Computed values

HSE03 gives a sheet of Hf2ZrSnS8 [Pm] (1 layer) a theoretical bandgap energy of 1.54 eV.
HSE06 gives the (10-10) surface of PdGaO2 [R-3m] (8.4 Å film) a theoretical bandgap energy of 0.00 eV.
r2SCAN+D3(BJ) gives a sheet of Hf2ZrV2Se10 [C2/m] (1 layer) a theoretical bandgap energy of 0.00 eV.
r2SCAN gives SrCa2Zn2 [I4/mmm] a theoretical bandgap energy of 0.00 eV.
LDA predicts that a (100)-oriented In2GaTe2Se surface [I4mm] (4.2 Å film) has a theoretical bandgap energy of 0.00 eV.
HSE06 gives Nb2Ta2VAl [C2/m] a theoretical bandgap energy of 0.00 eV.
HSE06 predicts that a (100)-oriented CoCrAs2 surface [Pmn21] (5.2 Å film) has a theoretical bandgap energy of 0.00 eV.
r2SCAN gives thortveitite-type Mn2V2O7 (remark: doubtful) a theoretical bandgap energy of 0.53 eV. Measurements on Mn2V2O7 (C2/m) find a band gap of 1.75 eV (beta, monoclinic thortveitite-like, powder, UV-vis diffuse reflectance).
PBEsol predicts that a (100)-oriented IrCuB surface [Fdd2] (8.6 Å film) has a theoretical bandgap energy of 0.00 eV.
PBEsol predicts that CrRh6Pd [P4/mmm] has a theoretical bandgap energy of 0.00 eV.
HISS predicts that Y5Te [P4/mmm] has a theoretical bandgap energy of 0.00 eV.
PBEsol+DMFT predicts that a (110)-oriented Cr2Mn3Al surface [P4/mmm] (5.9 Å film) has a theoretical bandgap energy of 0.00 eV.
HSE06 predicts that MnCu3O4 [Fmmm] has a theoretical bandgap energy of 0.00 eV.
PBEsol+DMFT predicts that MnCr2B4 [Immm] has a theoretical bandgap energy of 0.00 eV.
LDA predicts that Hf2Br5I [Amm2] has a theoretical bandgap energy of 0.00 eV.
HSE06 gives HfTaGaC [P-3m1] a theoretical bandgap energy of 0.00 eV.
r2SCAN gives a (110)-oriented cubic Ba2CaWO6 surface (8.9 Å film) a theoretical bandgap energy of 2.83 eV. As measured, bulk Ba2CaWO6 (I4/m) has an optical gap of 3.6 eV (at room temperature, from the onset of optical absorption).
HSE06 predicts that Ba2CaF6 [Immm] has a theoretical bandgap energy of 8.64 eV.
MS0 predicts that the (110) surface of Hf2InB2 [Cmmm] (6.1 Å film) has a theoretical bandgap energy of 0.00 eV.
HSE06 predicts that CuInSnSe4 [Imma] has a theoretical bandgap energy of 0.68 eV. As measured, CuInSnSe4 (tetragonal) has a band gap of 0.71 eV.
HSE12 predicts that the (010) surface of Al3BNP3 [Cm] (8.7 Å film) has a theoretical bandgap energy of 1.66 eV.
mTASK gives a sheet of ZrTi3Te8 [R-3m] (3 layers) a theoretical bandgap energy of 0.00 eV.
r2SCAN predicts that the (100) surface of Pt2PdNi6 [P42/mnm] (7.7 Å film) has a theoretical bandgap energy of 0.00 eV.
PBEsol gives the (11-20) surface of TiIrGe [P-6m2] (4.2 Å film) a theoretical bandgap energy of 0.00 eV. In the lab, bulk TiIrGe (Pnma) shows a band gap of 0 eV (a metal, no gap).
HSE06 predicts that Al3B2As5 [I-4m2] has a theoretical bandgap energy of 1.29 eV.
HSEsol gives a (10-10)-oriented Al3AsSb2 surface [P63mc] (11.0 Å film) a theoretical bandgap energy of 1.30 eV.
PBE0@PBE predicts that a (010)-oriented RbK2Cl3 surface [Immm] (6.4 Å film) has a theoretical bandgap energy of 6.79 eV.
HSE06 predicts that a (10-10)-oriented Ag3ZnAl6 surface [P-3m1] (5.1 Å film) has a theoretical bandgap energy of 0.00 eV.
HSE06 predicts that the (11-20) surface of TiNbC [R3m] (6.2 Å film) has a theoretical bandgap energy of 0.00 eV.
HISS predicts that the (100) surface of YZnNiGe2 [I-4m2] (6.0 Å film) has a theoretical bandgap energy of 0.00 eV.
PBEsol gives a (11-20)-oriented ZnAlSbTe surface [R3m] (4.3 Å film) a theoretical bandgap energy of 1.75 eV.
HSEsol gives Mg2CdSe2Te [Cmc21] a theoretical bandgap energy of 2.64 eV.